Simulation summary

Within r²SCAN, ZnCu2SiTe2Se2 (space group C2) is found to have a bulk modulus K of 62 GPa.
Within r2SCAN+rVV10, Pd5S2 (space group C2/c) is found to have a bulk modulus K of 146 GPa.
Within r2SCAN+U, Ho8Cr7O32N (space group I222) is found to have a bulk modulus K of 141 GPa.
RhCoV6 (space group Pm-3) was studied in r²SCAN, where its bulk modulus K equals 223 GPa.
Within r²SCAN, CuPt-type AgPd is found to have a bulk modulus K of 142 GPa.
half-Heusler BiAuCa was studied in r2SCAN+rVV10, where its bulk modulus K equals 61 GPa.
Within r2SCAN+U, Y7Mn8VTe8O48 (space group P-1) is found to have a bulk modulus K of 151 GPa.
BaAlBO3F2 (space group P6_3/m) was studied in r²SCAN, where its bulk modulus K equals 79 GPa.
(NH4)2C4O6N8·2H2O (space group P-1) was studied in r2SCAN+rVV10, where its bulk modulus K equals 23 GPa.
TiFeLaCaO6 (space group P2_1) was studied in r²SCAN, where its bulk modulus K equals 170 GPa.
Within r2SCAN+rVV10, defect chalcopyrite HgGa2Se4 (space group I-4) is found to have a bulk modulus K of 41 GPa. As measured, HgGa2Se4 (I-4) has a bulk modulus of 39 GPa (powder, high-pressure XRD to 13.2 GPa in methanol-ethanol).
Within r²SCAN, Rh18B11 (space group P1) is found to have a bulk modulus K of 250 GPa.
RbCa2Ta3O10 (space group P4/mmm) was studied in r²SCAN, where its bulk modulus K equals 103 GPa.
Within r²SCAN, Ni9Ge4B2 (space group I-42m) is found to have a bulk modulus K of 189 GPa.
Within r²SCAN, In3Pd4Ti (space group I4/mmm) is found to have a bulk modulus K of 143 GPa.
ZnBa2O3 (space group Pnma) was studied in r²SCAN, where its bulk modulus K equals 84 GPa.
Within r2SCAN+rVV10, HgCu2GeTeSe3 (space group Cm) is found to have a bulk modulus K of 63 GPa.
alpha-Ti (space group P6_3/mmc) was studied in r²SCAN, where its bulk modulus K equals 117 GPa. In experiments on it, the bulk modulus is 114 GPa (hcp alpha phase, compression experiment).
Within r²SCAN, ZnPt2Ca2 (space group Immm) is found to have a bulk modulus K of 87 GPa.
V2ZnO6 (space group P-1) was studied in r2SCAN+U, where its bulk modulus K equals 97 GPa. Experimentally, V2ZnO6 (monoclinic ambient phase, C2/m) has a bulk modulus of 129 GPa (300 K, high-pressure synchrotron powder XRD).
SrIrO3 (space group Cmcm) was studied in r²SCAN, where its bulk modulus K equals 173 GPa. As measured, SrIrO3 (Pnma) has a bulk modulus of 187.1 GPa.
Hg5Pd6Y (space group Cmmm) was studied in r²SCAN, where its bulk modulus K equals 123 GPa.
Within r2SCAN+U, NiMnV4O12 (space group P-1) is found to have a bulk modulus K of 72 GPa.
W2ZnO6 (space group Pmn2_1) was studied in r2SCAN+U, where its bulk modulus K equals 159 GPa.
Ta4Ca5O15 (space group P-3c1) was studied in r²SCAN, where its bulk modulus K equals 157 GPa.
Within r2SCAN+rVV10, In4Zr3Li (space group P4/mmm) is found to have a bulk modulus K of 85 GPa.
BiIn2 (space group P6_3/mmc) was studied in r2SCAN+rVV10, where its bulk modulus K equals 45 GPa.
Within r²SCAN, InSrP (space group P4/nmm) is found to have a bulk modulus K of 39 GPa.
ZrTa5C6 (space group C2/m) was studied in r²SCAN, where its bulk modulus K equals 321 GPa.
FeNi12Ge3 (space group Im-3m) was studied in r²SCAN, where its bulk modulus K equals 213 GPa.
Within r²SCAN, Pd4Ge (space group P-1) is found to have a bulk modulus K of 164 GPa.
Within r²SCAN, In2SbSe (space group I41/amd) is found to have a bulk modulus K of 58 GPa.